First-principles data

SiZr3SnO10 (#160) by r2SCAN → electron effective mass m* 1.30 m_e
LaSnO2Br (#107) by TASK → electron effective mass m* 0.53 m_e
C6Al2Cl10N2S4 (#2), at 1.5 GPa by GLLB-SC → theoretical energy gap 1.46 eV
Ca2CdPBi (#36) by r2SCANh → theoretical direct gap Eg,dir 1.044 eV
Ti3O (#155) by PET-MAD-S 1.6 (machine-learned potential) → volume 13.6 Å³/atom [lab value: Ti3O (P-31c): volume 13.72 Å³/atom (diffraction)]
hexagonal GeO2, +1.5% uniaxial strain along [1-100], other dimensions held by HSE06 → theoretical direct gap Eg,dir 5.594 eV [lab value: unstrained GeO2 (hexagonal, quartz type, P3121): band gap 6.6 eV]
InGaAl2N3P (#46) by HSE06 → theoretical energy gap 0.66 eV
SnZn4Se5 (#139) by PBEsol → volume 20.0 Å³/atom
Ru2Co4Ag (#160) by PBEsol → volume 12.3 Å³/atom
Ge2H12Ga2N2 (#14) by rVV10 → hole effective mass mh* harmonically averaged over directions 1.358 m_e
Rb2CuCrCl6 (#164), spins up-up-down by LDA → magnetic moment per atom 0.10 μB per atom
Mo3S4Se2, two-dimensional (2D) nanosheet by PBEsol → magnetic moment per atom 0.11 μB per atom